1. FeNi (space group Pm-3m, no. 221): revPBE volume 12.0 Å³/atom; vs experiment: FeNi (P4/mmm): volume 11.49 Å³/atom (diffraction)
2. FeVN2 (space group P-4m2, no. 115): DFT (LDA) density of states within about 0.2 eV of the Fermi level 0.925 states/eV per atom, mean Fermi velocity 2.018 10⁵ m/s, largest spin moment on one atom 0.000 μB
3. In5Sb4Bi (space group R3m, no. 160), (0001) biaxial strain, ε = +1.6%: DFT (PBEsol) calculated band gap 0.00 eV
4. NiCoSb6 (space group C2/m, no. 12): DFT (PBEsol) volume 23.7 Å³/atom